DFT results

AgAlO2 in R3m, at 1.5 GPa; RPBE+D3+SOC; electron effective mass 0.32 m₀
Sr4PtO6 in R-3c, #167, +2% [1-100] uniaxial strain; BLYP; calculated lowest direct band-gap energy E_dir 2.266 eV
Cr3Fe3Sn2 in P-6m2, #187, +2% [0001] uniaxial strain; vdW-DF-cx; density of states within about 0.2 eV of the Fermi energy 0.709 states/eV per atom; degree of spin polarisation around E_F 15.38 %; maximum spin magnetic moment on a single atom 2.200 μB
CrCoAs in P-62m; PBE (remark: not the ground state); calculated density 7.935 g/cm3; average distance from each atom to its closest neighbor 2.399 Å; lattice parameter a 6.065 Å; lattice parameter c 3.662 Å; ⟨d⟩ from the Co site to its 4 NNs 2.347 Å
LaBiTi2O6 in P4/mmm, #123; PET-OMat-S (machine-learned potential); volume 12.6 Å³ per atom
ordered Sn0.5Ge0.5O, nanosheet; LDA (remark: doubtful: it relaxed to a cell whose proportions differ from the given one's by over 8%); calculated lowest direct band-gap energy E_dir 2.339 eV
orthorhombic tridymite (SiO2) in C2221, #20, under biaxial strain of +2% in the (001) plane; PBE; volume 16.3 Å³ per atom [measured: unstrained SiO2 (C2221): volume = 15.08 Å³/atom (diffraction)]
OsSbS in P21/c, #14, +3% [100] uniaxial strain; PBEsol; longest Os bond length in the first coordination shell 2.814 Å; average Poisson strain -0.654 %
LiAlH4 in I41/a, +1% uniaxial strain along [001]; PBE+D3(BJ); electron effective mass 0.51 m₀
PbBaZr2O6 in P4/mmm, #123, +1% [100] uniaxial strain; HSE06; calculated lowest direct band-gap energy E_dir 4.774 eV
HgSnCO in R3m, #160; r2SCAN; wavenumber of the lowest-lying optical phonon at the Brillouin zone centre (negative if imaginary) 33.10 cm⁻¹
NaZn2BO3F2 in R-3c, #167, 5 GPa; PBEsol+D3 (remark: doubtful: it includes the strain energy of another functional's geometry); ΔH relative to R32 0.370 meV/atom
Ta2Te in P4/nmm; LDA (VWN); calculated band gap E_g 0.00 eV
VNbN2 in P3m1, #156; LAK; density of states within about 0.2 eV of the Fermi energy 0.416 states/eV per atom; mean Fermi velocity ⟨v_F⟩ 2.923 10⁵ m/s
GaAlS3 in C2/m, #12; MACE-MPA-0+D3(BJ) (machine-learned potential); volume 18.8 Å³ per atom
L12 TiZn3 in Pm-3m, #221; PBE (remark: without LO-TO splitting); maximum zone-center phonon frequency (no LO-TO splitting) 260 cm⁻¹